Q: What does r2SCAN give for MoOs3 (Pmmn) (-0.75% biaxial strain in the (100) plane)?
A: The mean atomic volume is 14.2 Å3/atom.

Task: estimate the MACE-MPA-0 (machine-learned potential) result for Hf6VSb2 (P-62m).
Answer: mean atomic volume 21.2 Å3/atom

Q: What does r2SCAN give for Zr3TiSb2As2 (P-6m2)?
A: The mean atomic volume is 21.6 Å3/atom.

Task: estimate the PET-OMat-S (machine-learned potential) result for orthorhombic MnNiPdPt (No. 47).
Answer: mean atomic volume 13.9 Å3/atom

Task: estimate the PBEsol result for orthorhombic Al8NbNi2 (No. 71) (+3% biaxial strain in the (100) plane).
Answer: mean atomic volume 15.2 Å3/atom

Q: What does MS-PBEl give for cubic Ag3Cd (No. 221)?
A: The mean atomic volume is 17.9 Å3/atom.

Q: What does PET-OMat-S (machine-learned potential) give for Dy4SiSe3 (I4/mmm)?
A: The mean atomic volume is 24.2 Å3/atom.

Task: estimate the r2SCAN+SOC result for Ca2Ag2GaSn3 (Cm) (at 0.5 GPa).
Answer: mean atomic volume 23.6 Å3/atom

Task: estimate the PBE+U result for tetragonal Ba3Co2O6 (No. 139).
Answer: mean atomic volume 15.8 Å3/atom

Task: estimate the PBEsol result for trigonal Br6MgSbTl (No. 149) (at 1 GPa).
Answer: mean atomic volume 32.0 Å3/atom

Task: estimate the PBEsol result for B2 TiCu (Pm-3m).
Answer: mean atomic volume 14.1 Å3/atom
In experiments on TiCu (P4/mmm), the volume is 14.08 Å³/atom (diffraction).

Q: What does PBEsol give for rhombohedral CuNi5Sb2 (No. 166)?
A: The mean atomic volume is 12.7 Å3/atom.

Q: What does r2SCAN+D3(BJ) give for triclinic AlS2 (No. 2)?
A: The mean atomic volume is 22.2 Å3/atom.

Task: estimate the PBEsol result for orthorhombic OPbZr3 (No. 63).
Answer: mean atomic volume 18.2 Å3/atom

Task: estimate the HISS result for orthorhombic B3Co6GeHf3Si2 (No. 42).
Answer: mean atomic volume 11.5 Å3/atom

Task: estimate the PBEsol result for SiGe7 (P-4m2) (at 1.5 GPa).
Answer: mean atomic volume 22.1 Å3/atom